Computed values

When half-Heusler BiPdGd is calculated with r2SCAN+D4, the mean atomic volume is 25.1 Å^3/atom.

When mercurous fluoride (HgF) (I4/mmm) is calculated with HSEsol, the mean atomic volume is 18.2 Å^3/atom. Measurements on HgF (I4/mmm) find a volume of 18.25 Å³/atom (diffraction).

We ran r2SCAN+D3 on Ga₃Nb₅ (I4/mcm) and found that its mean atomic volume is 16.6 Å^3/atom. When it is measured, the volume is 16.78 Å³/atom (diffraction).

When yttrium orthovanadate (YVO₄) (I4₁/amd) is calculated with HSE06+D3, the mean atomic volume is 13.0 Å^3/atom. In the lab, it shows a volume of 13.28 Å³/atom (diffraction).

When zirconium triselenide (ZrSe₃) (P2₁/m) is calculated with revPBE+D3, the mean atomic volume is 22.2 Å^3/atom. Experimentally, ZrSe3 (P21/m) has a volume of 23.89 Å³/atom (diffraction).

We ran DFT (r2SCAN) on spinel zinc cobaltite and found that its mean atomic volume is 9.4 Å^3/atom.

We ran B3LYP on NiYSi₃ (Cmmm) and found that its mean atomic volume is 16.7 Å^3/atom. As measured, NiYSi3 (Amm2) has a volume of 16.59 Å³/atom (diffraction).

We ran vdW-DF2 on GaTb₄SbS₉ (Aea2) and found that its mean atomic volume is 24.2 Å^3/atom. When GaTb4SbS9 (Aea2) is measured, the volume is 21.94 Å³/atom (293 K, diffraction).

When CrB-type NbB (Cmcm) is calculated with AM05, the mean atomic volume is 11.2 Å^3/atom. Measurements on it find a volume of 11.39 Å³/atom (diffraction).

We ran MS2 on FeBaSi₄O₁₀ (P4/ncc) and found that its mean atomic volume is 14.4 Å^3/atom. In experiments on FeBaSi4O10 (P4/ncc), the volume is 14.19 Å³/atom (diffraction).

When VNa₃B₆O₁₃ (P2₁2₁2₁) is calculated with DFT (r2SCAN), the mean atomic volume is 10.6 Å^3/atom. In experiments on it, the volume is 10.77 Å³/atom (273 K, diffraction).

We ran rVV10 on KAl₃S₂O₁₄H₆ (R3̄m) and found that its mean atomic volume is 9.5 Å^3/atom. As measured, it has a volume of 9.32 Å³/atom (diffraction).

We ran vdW-DF2 on rock-salt ytterbium monosulfide (Fm3̄m) and found that its mean atomic volume is 23.7 Å^3/atom. Experimentally, it has a volume of 22.87 Å³/atom (diffraction).

When boron carbide (B₄C) (Cm) is calculated with vdW-DF3-opt2, the mean atomic volume is 7.2 Å^3/atom.

When chalcopyrite CuInS2 (I-42d) is calculated with PBE+D3, the mean atomic volume is 21.0 Å^3/atom. Measurements on it find a volume of 21.20 Å³/atom (diffraction).

We ran revPBE on TbPO4 (I41/amd) and found that its mean atomic volume is 12.7 Å^3/atom. Experimentally, it has a volume of 12.19 Å³/atom (diffraction).

We ran r2SCAN+rVV10 on AuEuSb (P6₃/mmc) and found that its mean atomic volume is 26.2 Å^3/atom. Experiment gives it a volume of 26.70 Å³/atom (diffraction).

When spherocobaltite (cobalt carbonate) is calculated with DFT-PBEsol, the mean atomic volume is 9.0 Å^3/atom. In experiments on it, the volume is 9.39 Å³/atom (diffraction).

When EuO (Fm-3m) is calculated with DFT-PBE, the mean atomic volume is 16.2 Å^3/atom. When it is measured, the volume is 17.01 Å³/atom (diffraction).

We ran RPBE on LiAlSi2O6 (C2/c) and found that its mean atomic volume is 10.4 Å^3/atom. Measurements on LiAlSi2O6 (C2/c) find a volume of 9.76 Å³/atom (298 K, diffraction).

When C15 Co₂Hf (Fd3̄m) is calculated with DFT (r2SCAN), the mean atomic volume is 13.7 Å^3/atom. In experiments on Co2Hf (Fd-3m), the volume is 13.68 Å³/atom (diffraction).

When orthorhombic FeLuO₃ (Pnma) is calculated with BLYP, the mean atomic volume is 11.5 Å^3/atom. Measurements on FeLuO3 (Pnma) find a volume of 10.94 Å³/atom (diffraction).

When galenobismutite (Bi₂PbS₄) is calculated with r2SCAN+rVV10, the mean atomic volume is 25.0 Å^3/atom. Measurements on Bi2PbS4 (Pnma) find a volume of 24.86 Å³/atom (diffraction).

When ilmenite NiTiO3 (R-3) is calculated with DFT (LDA), the mean atomic volume is 9.4 Å^3/atom. In the lab, it shows a volume of 10.08 Å³/atom (diffraction).

We ran DFT-PBEsol on InNbO4 (P2/c) and found that its mean atomic volume is 12.1 Å^3/atom. In the lab, InNbO4 (P2/c) shows a volume of 11.96 Å³/atom (diffraction).

We ran LAK on antifluorite beryllium carbide and found that its mean atomic volume is 6.7 Å^3/atom. Experiment gives Be2C (Fm-3m) a volume of 6.77 Å³/atom (diffraction).

We ran DFT (LDA) on Ni₃MgC (Pm3̄m) and found that its mean atomic volume is 10.4 Å^3/atom.

We ran revPBE on CsCl-type RuTi and found that its mean atomic volume is 14.8 Å^3/atom. Experimentally, it has a volume of 14.47 Å³/atom (diffraction).

When beryllium silicate (Be₂SiO₄) (R3̄) is calculated with MS2, the mean atomic volume is 8.8 Å^3/atom. Experimentally, it has a volume of 8.75 Å³/atom (298 K, diffraction).

When NdB4 (P4/mbm) is calculated with AM05, the mean atomic volume is 10.5 Å^3/atom. As measured, it has a volume of 10.56 Å³/atom (diffraction).

When A15 niobium-tin is calculated with DFT (r2SCAN), the mean atomic volume is 18.6 Å^3/atom. In the lab, Nb3Sn (Pm-3n) shows a volume of 18.64 Å³/atom (diffraction).

We ran SCAN on AlB2-type CrB2 (P6/mmm) and found that its mean atomic volume is 7.8 Å^3/atom. In experiments on CrB2 (P6/mmm), the volume is 7.82 Å³/atom (diffraction).